Simulation summary

TPSS run on GaInSe2 [R3m], nanosheet, 2 layers (remark: doubtful) finished: ionization energy = 5.80 eV
PBEsol+SOC run on HfZrTi3MoN6 [Cm] finished: DOS within ~0.4 eV of E_F = 0.410 states/eV per atom
PBE run on LiNa3Nb2O12Sb2 [R3] (remark: doubtful: the cell and its end members may not have kept one structure) finished: mixing enthalpy with respect to R3 Li2SbNbO6 and R3 Na2SbNbO6 = 15.04 meV per atom
PBEsol run on Al3F12Ga [Im-3m] (remark: doubtful) finished: harmonic average of the effective mass of holes over crystal directions = 2.902 m₀
PBE+D3(BJ) run on AlCl3 [C2/m], nanosheet, 3 layers finished: ionization energy = 7.78 eV
PBE run on Ge7Si6Sn [Cm], neutral Li interstitial defect, 42-atom cell finished: maximum change in position of a host atom = 0.109 Å
optB88-vdW run on Pb4S2SeTe [R3m], neutral Te-on-S antisite defect (site 2 of 2), 32-atom cell, from the pure elements (remark: doubtful: it includes the strain energy of another functional's geometry) finished: formation energy E_f = 1.00 eV
AM05 run on CaSb2Zn2 [P-3m1], neutral Ca vacancy, 30-atom cell, from the pure elements (remark: doubtful: it includes the strain energy of another functional's geometry) finished: formation energy E_f = 3.19 eV
r2SCAN run on C3NbTaTi [Pm], neutral Ti vacancy (site 2 of 2), 24-atom cell, from the pure elements (remark: doubtful: it includes the strain energy of another functional's geometry) finished: formation energy E_f = 6.09 eV
PBE run on orthorhombic SrSnO3 [Pnma], (001) surface, 11.6 Å film finished: ionization energy = 5.88 eV [lab value: SrSnO3 (Pnma): ionisation energy = 8.024 eV (film, 11 nm, in situ UPS)]
WC run on (001)-oriented Al2GaTi3 surface [P2/m], 20.8 Å film (remark: doubtful: it includes the strain energy of another functional's geometry) finished: surface energy per unit area = 1.88 J m⁻²
PBEsol run on Ag4BrCl3 [Pm-3m] finished: mixing enthalpy with respect to Fm-3m AgBr and Fm-3m AgCl = 4.882 meV per atom
r2SCAN run on CrSi2 [I4/mmm], neutral Cr-on-Si antisite defect, 27-atom cell, Cr-rich (remark: doubtful: it includes the strain energy of another functional's geometry) finished: formation energy E_f = 1.62 eV
optB88-vdW run on Se2Ta [P6_3/mmc], nanosheet, 2 layers finished: DOS within ~0.2 eV of E_F = 0.831 states/eV per atom
PW91 run on CuNa2S4Ti [P-6m2] finished: DOS within ~0.4 eV of E_F = 0.538 states/eV per atom
r2SCAN run on (11-20)-oriented AlN4Sc3 surface [R-3m], 7.8 Å film finished: CBM depth below vacuum = 2.88 eV
PW91 run on (100)-oriented As4Li4NiPd surface [C2/m], 18.9 Å film (remark: doubtful: it includes the strain energy of another functional's geometry) finished: surface energy per unit area = 0.28 J m⁻²
PBEsol run on Se4SnTi, Bi substitutional on Se (next to 1 Sn and 2 Ti) in a sheet, 12.5% Bi (remark: doubtful) finished: WF = 5.17 eV
BLYP run on IrO2 [P42/mnm], (100) surface, 4.5 Å film finished: surface energy per unit area = 1.70 J m⁻²
r2SCAN run on RhO2 [P42/mnm], In substituting for Rh, 1 in 8 finished: unit-cell edge length a = 4.531 Å, c = 3.128 Å, mean dopant–neighbour distance over the 6 closest atoms = 2.084 Å, relative variation of the volume per atom = 3.086 %
PBE run on Ga2SeTe, nanosheet finished: unit-cell edge length a = 3.980 Å, mean nearest-neighbour distance = 2.540 Å, distance between the outermost atomic planes = 4.922 Å, avg. distance from Se to its 3 NNs = 2.550 Å
WC run on CrS3Si, nanosheet (remark: not the ground state) finished: CBM depth below vacuum = 4.96 eV
r2SCAN run on In4SSeTe2, nanosheet (remark: doubtful) finished: CBM depth below vacuum = 4.00 eV
PBEsol run on CoAuTl2Al2 [R-3m], (11-20) surface, 4.2 Å film finished: WF = 4.06 eV
LDA (VWN) run on B2 RuSc [Pm-3m] finished: DOS within ~0.2 eV of E_F = 0.890 states/eV per atom, Fermi velocity averaged over the Fermi surface = 5.353 10⁵ m/s
PBEsol run on AlGaN2 [Pmn2_1] finished: static ε_r = 9.4
PBEsol run on Pt2Ni [P-3m1], (0001) surface, 6.5 Å film finished: mean nearest-neighbour distance = 2.572 Å, z_max − z_min of the slab's atomic positions = 4.084 Å, shortest interatomic contact = 2.572 Å
PBE+D3(BJ) run on NbW3S4Se4 [P3m1], neutral Se vacancy (site 1 of 4), 36-atom cell, from the pure elements finished: formation energy E_f = 2.37 eV
PBEsol run on C3Ge4Sn [P3m1], neutral Sn vacancy, 32-atom cell (remark: doubtful) finished: DOS within ~0.4 eV of E_F = 0.208 states/eV per atom
PBE+D3(BJ) run on S3TeV2 [P3m1], neutral S-on-Te antisite defect, 24-atom cell finished: average displacement of first-nearest-neighbor atoms away from the defect site = -0.051 Å, maximum change in position of a host atom = 0.074 Å
r2SCAN run on TlAlPAs [P3m1], (11-20) surface, 6.2 Å film finished: surface energy per unit area = 0.52 J m⁻²
PBEsol run on B2Co2FeMn [Fmm2] finished: DOS within ~0.4 eV of E_F = 0.815 states/eV per atom, electron spin polarization in an energy window around E_F = -13.40 %, largest local spin magnetic moment μ_spin = 1.444 μB, mixing enthalpy with respect to Fmmm FeCoB and Fmmm MnCoB = -6.192 meV per atom